1. cubic potassium tantalum oxide, -1.5% (110) biaxial strain: r2SCAN meta-GGA calculated min. direct gap 3.179 eV [experimental value: unstrained KTaO3 (Pm-3m): smallest direct gap = 4.15 eV (295 K, spectroscopic ellipsometry)]
2. GeSi₃ [P3m1, no. 156], +1.2% (0001) biaxial strain: WC calculated min. direct gap 0.425 eV
3. Cd₂Sn₂AsP₃ [C2, no. 5]: evGW@r2SCAN calculated min. direct gap 0.848 eV
4. Li₂ScTlS₂Se₂ [P1, no. 1], -0.75% axial strain in the [010] direction: GW (G0W0@r2SCAN) calculated min. direct gap 3.324 eV
5. FrLuS₂ [P6₃/mmc, no. 194]: revPBE0 calculated min. direct gap 4.058 eV
6. Sc₂InAl₃N₆ [P3̄m1, no. 164], +1.6% biaxial (0001) strain at constant perpendicular cell length: SCAN calculated min. direct gap 2.514 eV
7. TeBiI [P3m1]: DD-RSH-CAM calculated min. direct gap 1.774 eV [experimental value: TeBiI (P-3m1): band gap = 0.38 eV]
8. Sr6SnGeNF [F-43m], on the lattice of Sr6SnPbNF: r2SCAN0 calculated min. direct gap 1.192 eV